DFT results

Within AM05, TiC [Fm-3m] (on the lattice of HfC) is found to have an elastic stiffness coefficient c44 of 134.8 GPa, a Voigt-Reuss-Hill Poisson ratio ν_VRH of 0.124, a polycrystalline P-wave velocity of 7.601 km/s, a polycrystalline shear wave velocity of 4.978 km/s and an elastic Debye temperature θD of 705.2 K. When unstrained TiC (phase not stated) is measured, the Poisson's ratio is 0.19 (near-stoichiometric).
alpha-NaFeO2-type KBiS2 was studied in MACE-MPA-0+D3(BJ) (machine-learned potential), where its elastic stiffness coefficient c44 equals 29.80 GPa, its Voigt-Reuss-Hill Poisson ratio ν_VRH equals 0.252, its polycrystalline P-wave velocity equals 3.834 km/s, its polycrystalline shear wave velocity equals 2.208 km/s and its elastic Debye temperature θD equals 244.4 K.
Within PET-OMat-S (machine-learned potential), tetragonal PrMnO2S [P4/mmm, #123] is found to have an elastic stiffness coefficient c44 of 29.54 GPa, a Voigt-Reuss-Hill Poisson ratio ν_VRH of 0.303, a polycrystalline P-wave velocity of 5.813 km/s, a polycrystalline shear wave velocity of 3.089 km/s and an elastic Debye temperature θD of 415.3 K.
BiTe [P-3m1] was studied in GFN1-xTB (tight binding), where its elastic stiffness coefficient c44 equals 57.87 GPa and its Voigt-Reuss-Hill Poisson ratio ν_VRH equals 0.334.
Nb5C2N3 [R-3m] was studied in SevenNet-l3i5 (machine-learned potential), where its elastic stiffness coefficient c44 equals 130.6 GPa, its Voigt-Reuss-Hill Poisson ratio ν_VRH equals 0.324, its polycrystalline P-wave velocity equals 7.291 km/s, its polycrystalline shear wave velocity equals 3.722 km/s and its elastic Debye temperature θD equals 554.5 K.
Within PET-OMat-S (machine-learned potential), MgHgO2 [P3m1] is found to have an elastic stiffness coefficient c44 of 26.69 GPa.
Within DFT (PBEsol), cubic Li2AgPb [F-43m, #216] is found to have an elastic stiffness coefficient c44 of 39.38 GPa and a Voigt-Reuss-Hill Poisson ratio ν_VRH of 0.319.
Within SevenNet-l3i5 (machine-learned potential), Pb3SnSTe3 [P4/mmm] is found to have an elastic stiffness coefficient c44 of 11.27 GPa, a Voigt-Reuss-Hill Poisson ratio ν_VRH of 0.276, a polycrystalline P-wave velocity of 3.007 km/s, a polycrystalline shear wave velocity of 1.672 km/s and an elastic Debye temperature θD of 173.2 K.
defect chalcopyrite CdGa2Te4 [I-4] was studied in PET-OMAD-S (machine-learned potential), where its elastic stiffness coefficient c44 equals 26.06 GPa, its Voigt-Reuss-Hill Poisson ratio ν_VRH equals 0.248, its polycrystalline P-wave velocity equals 3.024 km/s, its polycrystalline shear wave velocity equals 1.751 km/s and its elastic Debye temperature θD equals 183.6 K.
tetragonal Ga2AlSb3 [I-4m2, #119] was studied in PET-MAD-S 1.6+D3(BJ) (machine-learned potential), where its elastic stiffness coefficient c44 equals 35.93 GPa.
tetragonal NbAs [I41md, #109] was studied in DFT (r2SCAN), where its elastic stiffness coefficient c44 equals 90.10 GPa, its Voigt-Reuss-Hill Poisson ratio ν_VRH equals 0.266, its polycrystalline P-wave velocity equals 6.130 km/s, its polycrystalline shear wave velocity equals 3.460 km/s and its elastic Debye temperature θD equals 440.6 K. Measurements on it find a Debye temperature of 450 K (Weyl semimetal phase, single crystal, calorimetric, thermal relaxation calorimetry).
trigonal GeSi5 [P3m1, #156] was studied in PET-OMat-S (machine-learned potential), where its elastic stiffness coefficient c44 equals 51.87 GPa, its Voigt-Reuss-Hill Poisson ratio ν_VRH equals 0.215, its Vickers hardness (empirical model) equals 8.757 GPa, its polycrystalline P-wave velocity equals 7.523 km/s, its polycrystalline shear wave velocity equals 4.532 km/s and its elastic Debye temperature θD equals 541.8 K.
Within PET-OMat-S+D3(BJ) (machine-learned potential), rhombohedral AlH3 [R-3c, #167] is found to have an elastic stiffness coefficient c44 of 52.91 GPa.
tetragonal TiSiO4 [P-421m, #113] was studied in rigid-ion Morse (force field), where its elastic stiffness coefficient c44 equals 127.5 GPa.
Within Stillinger-Weber (force field), Cd2HgS2Se [P3m1] is found to have an elastic stiffness coefficient c44 of 28.66 GPa.
Within PET-OMat-S (machine-learned potential), trigonal Mg4GeSiO8 [P3m1, #156] is found to have an elastic stiffness coefficient c44 of 68.29 GPa, a Voigt-Reuss-Hill Poisson ratio ν_VRH of 0.274, a polycrystalline P-wave velocity of 7.264 km/s, a polycrystalline shear wave velocity of 4.055 km/s and an elastic Debye temperature θD of 602.7 K.